1. CdCl2-type NiO2: r²SCAN+D3(BJ) (remark: without LO-TO splitting) maximum zone-center phonon frequency (no LO-TO splitting) 683 cm⁻¹
2. BIrMgNi2 [P4/mmm, no. 123]: DFT (r2SCAN) crystal density 9.513 g/cm³, mean NN distance 2.109 angstrom, unit-cell parameter a 3.866 angstrom, cell length c 4.026 angstrom, average distance from the Mg site to its 12 nearest neighbors 2.772 angstrom
3. Ti2RhSi2 [P4/mbm]: hybrid DFT (HSE06) calculated band gap 0.00 eV
4. O9Si4Sn [C2, no. 5]: MACE-MPA-0 (machine-learned potential) bulk modulus B 110 GPa
5. AgCuV2 [P4mm, no. 99]: DFT (PBEsol) (remark: without LO-TO splitting) maximum zone-center phonon frequency (no LO-TO splitting) 267 cm⁻¹
6. Cs4K3RbTe4 [P-43m, no. 215]: DFT (r2SCAN) direction-averaged optical dielectric constant 3.270, long-wavelength refractive index n_∞ averaged over polarisation directions 1.808, refractive index difference n_e − n_o 0.000
7. Ge2Ir [Fm-3m, no. 225]: r²SCAN+rVV10 average volume per atom 17.1 Å3/atom
8. Rh4Ta3V [I4/mmm, no. 139]: DFT (PBEsol) (remark: without LO-TO splitting) maximum zone-center phonon frequency (no LO-TO splitting) 236 cm⁻¹
9. Ni7Ru [Fm-3m, no. 225]: hybrid DFT (HSE06) calculated band gap 0.00 eV
10. CoCu5 [P4/mmm], +2.25% uniaxial strain along [001], other dimensions held: MEAM (force field) strain-induced change in total energy 3.447 meV atom⁻¹, σ (uniaxial, tension positive) 4.111 GPa
11. AlGa2Sr2 [Immm, no. 71]: DFT (PBEsol) polycrystalline longitudinal sound velocity 3.936 km/s, polycrystalline transverse sound velocity 2.223 km/s, θ_D from the mean sound velocity 245.5 K
12. Br3Ca3P [Pm-3m, no. 221], under uniaxial strain of -1.5% in the [001] direction, other dimensions fixed: DFT (LDA) (remark: doubtful) direction-averaged optical dielectric constant 5.586, long-wavelength refractive index n_∞ averaged over polarisation directions 2.363
13. C5Mo2TaW2 [P3m1, no. 156]: DFT (PBEsol) bulk modulus B 371 GPa
14. hexagonal-diamond Ge [P63/mmc, no. 194], under biaxial strain of +2.4% in the (0001) plane, other dimensions fixed: MS-PBEl strain-induced change in total energy 18.46 meV atom⁻¹, average in-plane normal stress (+ tensile, − compressive) 4.882 GPa
15. NbPdWZr [Immm, no. 71], uniaxially strained by +1% along [010]: optB88-vdW calculated band gap 0.00 eV
16. CsLiSnBr4Cl2 [C2], -3% biaxial strain in the (001) plane: SG4 calculated E_g^dir 2.341 eV
17. HfNbFe [Imma], on the lattice of TaNbFe: hybrid DFT (HSE06) calculated band gap 0.00 eV
18. SrZn2N2 [P-3m1]: hybrid DFT (HSE06) calculated E_g^dir 1.673 eV [observed: band gap = 1.6 eV (powder)]
19. PPt3Y [P4mm, no. 99], -3% isotropic strain within the (001) plane: LDA (VWN) DOS within ~0.2 eV of E_F 0.378 states/eV per atom
20. AlCu2W [P4mm, no. 99]: DFT (r2SCAN) crystal density 10.61 g/cm³, mean NN distance 2.542 angstrom, unit-cell parameter a 2.753 angstrom, cell length c 6.979 angstrom, average distance from the W site to its 12 nearest neighbors 2.733 angstrom
21. HS2Sb [C2/m, no. 12], +0.8% isotropic strain within the (010) plane: HSE06+D3(BJ) calculated band gap 1.90 eV
22. MnP-type WP [Pnma], +1% uniaxial strain along [100]: hybrid DFT (HSE06) calculated band gap 0.00 eV [observed: unstrained WP (B31, Pnma): band gap = 0 eV (a metal, no gap)]
23. C6K2RuTi [Fm-3m, no. 225]: hybrid DFT (HSE06) lowest zone-centre optic mode frequency (negative when imaginary) -226.6 cm⁻¹
24. CSi7 [P-4m2, no. 115]: mBEEF DOS within ~0.2 eV of E_F 0.021 states/eV per atom
25. AlB3N4 [P-43m, no. 215]: DFT (r2SCAN) unit-cell parameter a 3.823 angstrom, crystal density 3.430 g/cm³, mean NN distance 1.639 angstrom, shortest N–neighbor distance in the first coordination shell 1.620 angstrom, maximum first-shell bond length around nitrogen 1.774 angstrom
26. Pb2S2SeSn2Te [Cm, no. 8]: DFT (PBEsol) average volume per atom 27.1 Å3/atom
27. TiCoGe [P63/mmc], on the lattice of MnCoGe: HISS (remark: doubtful: the result may have an error that comes from the set-up or the analysis) lowest zone-centre optic mode frequency (negative when imaginary) -338.2 cm⁻¹
28. CdSe [P42/mnm, no. 136]: hybrid DFT (HSE06) calculated E_g^dir 1.685 eV [observed: CdSe (hexagonal, P63mc): band gap = 1.74 eV]
29. Bi2MgO6Zr [R-3, no. 148]: DD-RSH-CAM calculated E_g^dir 4.538 eV
30. Ge5SiSn4 [R3m, no. 160], at p = 0.5 GPa: DFT (r2SCAN) dilatation ΔV/V -0.871 %
31. CdMgY2 [P4mm, no. 99]: hybrid DFT (HSE06) DOS within ~0.2 eV of E_F 0.741 states/eV per atom, mean carrier speed at the Fermi energy 4.631 10⁵ m/s
32. CuLa2S5Sb [Ima2, no. 46]: HISS calculated E_g^dir 3.111 eV [observed: band gap = 2.06 eV]